Computed values

With DFT-r2SCAN, we obtain for wurtzite beryllium oxide [P6$_{3}$mc] (biaxially strained by +0.75% in the (11-20) plane) a calculated smallest direct gap of 8.392 eV. Experimentally, unstrained BeO (wurtzite, P63mc) has a band gap of 10.6 eV.
With DFT-r2SCAN, we obtain for ordered TlBr$_{0.6}$I$_{0.4}$ [C2/m] a mean electronic relative permittivity of 4.767 and a long-wavelength refractive index (mean over directions) of 2.183.